Calculated properties

HSE06 run on L12 NbRu3, -2.4% biaxial strain in the (111) plane, other dimensions held (remark: without LO-TO splitting) finished: highest-frequency Γ mode without LO–TO splitting = 243 cm⁻¹
PET-OMat-S (machine-learned potential) run on Au2PdIn (I4/mmm) finished: lowest optical phonon frequency at Γ (imaginary shown as negative) = 53.45 cm⁻¹
PBEsol run on tetragonal Bi2O2Se (bismuth oxyselenide) (#139), at 2.5 GPa finished: mean atomic volume = 17.7 A^3/atom; vs experiment: Bi2O2Se (I4/mmm) at ambient pressure: volume = 18.49 Å³/atom (diffraction)
r2SCAN+D3(BJ) run on monoclinic GaSBr (#12) finished: lowest optical phonon frequency at Γ (imaginary shown as negative) = 42.97 cm⁻¹
PBEsol run on K4SeS3 (P3m1) finished: polycrystalline longitudinal sound velocity = 3.685 km/s, S-wave velocity of the polycrystalline material = 2.117 km/s, Debye temperature derived from elastic moduli = 225.1 K
r2SCAN run on Pb3CdTe4 (Pmmm), +2% biaxial strain in the (001) plane, other dimensions held finished: lowest optical phonon frequency at Γ (imaginary shown as negative) = -57.03 cm⁻¹
PET-OMat-S (machine-learned potential) run on tetragonal Sr2MnO2Cl2 (#139) finished: lowest optical phonon frequency at Γ (imaginary shown as negative) = 80.30 cm⁻¹
PET-OMat-S (machine-learned potential) run on tetragonal SrBa3S4 (#123) finished: mean atomic volume = 32.3 A^3/atom
HSE06+D3(BJ) run on Hf2TiSeS5 (Cm) (remark: doubtful: it includes the strain energy of another functional's geometry) finished: energy of mixing ΔE_mix (reference states: Hf2TiS6 and Hf2TiSe6, both in space group C2/m) = 4.094 meV/atom
r2SCAN run on orthorhombic MgP2 (#33) (remark: without LO-TO splitting) finished: highest-frequency Γ mode without LO–TO splitting = 466 cm⁻¹
r2SCAN run on monoclinic InAl4AsPSb3 (#8) finished: E_form = -0.37 eV/atom
HISS run on TiNbRu3Ag (Amm2) finished: computed electronic band gap = 0.00 eV